First-principles data

PET-OMat-S (machine-learned potential) run on La3Si2 (P4/mbm) (remark: without LO-TO splitting) finished: highest optical phonon frequency at Γ = 322 cm^-1
PET-OMAD-S (machine-learned potential) run on In3P2Sb (P31m) (remark: without LO-TO splitting) finished: highest optical phonon frequency at Γ = 322 cm^-1 [lab value: In3P2Sb (alloy, F-43m): highest zone-centre phonon 295 cm⁻¹ (film, room-temperature Raman scattering)]
DFT-PBEsol run on AlPb2TaO6 (Fm-3m) (remark: without LO-TO splitting) finished: highest optical phonon frequency at Γ = 823 cm^-1
BEEF-vdW run on CaMg6Lu (P-6m2) (remark: without LO-TO splitting) finished: highest optical phonon frequency at Γ = 235 cm^-1
optPBE-vdW run on Sc3Zn (Pm-3m) (remark: without LO-TO splitting) finished: highest optical phonon frequency at Γ = 258 cm^-1
MACE-MPA-0 (machine-learned potential) run on ScAuGa (P-6m2) (remark: without LO-TO splitting) finished: highest optical phonon frequency at Γ = 205 cm^-1
DFT (LDA) run on NaBaP (F-43m) (remark: without LO-TO splitting) finished: highest optical phonon frequency at Γ = 202 cm^-1
DFT-PBEsol run on Sr2NiAg (P6_3/mmc) (remark: without LO-TO splitting) finished: highest optical phonon frequency at Γ = 201 cm^-1
SevenNet-l3i5 (machine-learned potential) run on ordered Sb2Se0.5Te2.5 (Imm2) (remark: without LO-TO splitting) finished: highest optical phonon frequency at Γ = 136 cm^-1
DFT-PBEsol run on YWAs3 (P2_1/m) (remark: without LO-TO splitting) finished: highest optical phonon frequency at Γ = 295 cm^-1
SevenNet-l3i5 (machine-learned potential) run on ZrIrAl (P-62m) (remark: without LO-TO splitting) finished: highest optical phonon frequency at Γ = 293 cm^-1
PET-OMat-S (machine-learned potential) run on CrTiSiC3 (P3m1) (remark: without LO-TO splitting) finished: highest optical phonon frequency at Γ = 752 cm^-1
SevenNet-l3i5+D3(BJ) (machine-learned potential) run on NaScSn2O6 (P4/mmm) (remark: without LO-TO splitting) finished: highest optical phonon frequency at Γ = 823 cm^-1
PET-MAD-S 1.6 (machine-learned potential) run on LaY5As6 (C2/m) (remark: without LO-TO splitting) finished: highest optical phonon frequency at Γ = 204 cm^-1
MACE-MPA-0 (machine-learned potential) run on Ta4Co (Ibam) (remark: without LO-TO splitting) finished: highest optical phonon frequency at Γ = 259 cm^-1
PET-MAD-S 1.6 (machine-learned potential) run on Sn4SSe2Te (I-4m2) (remark: without LO-TO splitting) finished: highest optical phonon frequency at Γ = 141 cm^-1